double perovskite Ba$_2$CdTeO$_6$; DFT-r2SCAN; V/N 14.7 Å^3/atom
Pd$_3$Ni$_3$Ge$_2$Si in #189; MACE-MPA-0 (machine-learned potential); C44 72.99 GPa; ν$_H$ 0.345; longitudinal sound velocity v$_l$ (polycrystalline) 5.044 km/s; polycrystalline shear wave velocity 2.455 km/s; Debye temperature (elastic) 346.1 K
TiO2 in Pna21; DFT-r2SCAN; V/N 24.2 Å^3/atom [measured: TiO2 (P42/mnm): volume 10.39 Å³/atom (diffraction)]
Ga$_4$Al$_3$PAs$_6$ in #160, -1.5% [0001] uniaxial strain; DFT-HSE06; V/N 22.4 Å^3/atom
TaMn$_4$Ru in #216, +2% biaxial strain parallel to (111); DFT-r2SCAN; lowest optical-branch frequency at the BZ center (negative for an imaginary mode) 90.19 cm^-1
TiSiC$_2$ in #160; WC (remark: without LO-TO splitting); highest phonon wavenumber at q = 0 (without LO–TO splitting) 750 cm^-1
BaAu$_2$Te$_2$ in #164; rev-vdW-DF2; lowest optical-branch frequency at the BZ center (negative for an imaginary mode) -27.62 cm^-1
PbSnAs2 in I-42d; optB88-vdW; average DOS within approximately ±0.2 eV of the Fermi level 0.150 states/eV per atom